Calculated properties

compound; symmetry; system; observed; functional; remark; result
tetragonal yttrium ruthenium gallium boride (YRu2Ga2B); P4/mmm, no. 123; Co on the Ru site (CoRu), 1 in 8; -; HISS; -; density of states within about 0.4 eV of the Fermi level 0.222 states/eV per atom
AlGe9Si2; P1; middle pair; -; DFT (PBEsol); -; calculated gap between filled and empty levels 0.000 eV
CrSbS3; Pnma; -; ordered moment = 2.37 μB (for Cr, neutron powder diffraction); HSE12; -; largest spin moment on one atom 3.003 μB
monoclinic ordered Ge0.4Si0.6; C2/c, no. 15; (110) slab, 9.4 Å film, hydrogen-capped; -; N12-SX; -; calculated smallest direct gap 2.868 eV
monoclinic Ti3C2O; C2/m, no. 12; (010) slab, 9.1 Å film; -; r2SCAN+D3(BJ)-ATM; -; work function 3.1 eV
Ag2Cr2SnS6; C2/m; -; -; MACE-MPA-0 (machine-learned potential); without LO-TO splitting; highest zone-center phonon frequency 346 cm-1
CuMnGaS3; P1; -; -; r2SCAN meta-GGA; -; largest spin moment on one atom 4.294 μB
tetragonal tin bismuth telluride (Sn4BiTe5); I4/m, no. 87; -; -; HSE06 hybrid DFT; -; density of states within about 0.4 eV of the Fermi level 0.375 states/eV per atom
gamma2-Mn5Al8; -; -; -; MS-B86bl; -; "density of states within about 0.4 eV of the Fermi level 0.561 states/eV per atom; spin polarisation near the Fermi level -21.12 %; largest spin moment on one atom 3.205 μB"
orthorhombic gallium vanadium oxide (GaVO4); Cmcm, no. 63; -; -; HSE03; -; mean electron effective mass 2.85 m_e
PrAlH6; R-3m; (11-20) surface, 15.7 Å film; -; HSE06 hybrid DFT; -; electron affinity 3.1 eV
vanadium nitride (V4N3); -; slab model of the (100) surface, about 8 Å thick, with Fe for the outermost V; -; r2SCAN meta-GGA; doubtful; net magnetic moment 0.9 μB/atom
orthorhombic gallium manganese tungsten oxide (Ga2MnWO8); Cmmm, no. 65; neutral O interstitial (O_i), 24-atom cell; -; r2SCAN+rVV10; -; "net spin moment of the cell 6 μB; largest spin moment on one atom 2.593 μB"
hexagonal zirconium selenide (ZrSe); P63/mmc, no. 194; -; -; PET-OMat-S (machine-learned potential); -; "elastic constant C44 118.3 GPa; Poisson's ratio (Hill average) 0.216; longitudinal speed of sound in a polycrystal 5.784 km/s; transverse speed of sound in a polycrystal 3.482 km/s; elastic Debye temperature 422.5 K"
hexagonal Ta5CN4; P-6m2, no. 187; neutral vacant C site (VC), 40-atom cell; -; r2SCAN meta-GGA; -; density of states within about 0.4 eV of the Fermi level 0.233 states/eV per atom
rhombohedral La2AsTe; R-3m, no. 166; -; -; OFR2; doubtful: it includes the strain energy of another functional's geometry; formation energy -1.8 eV/atom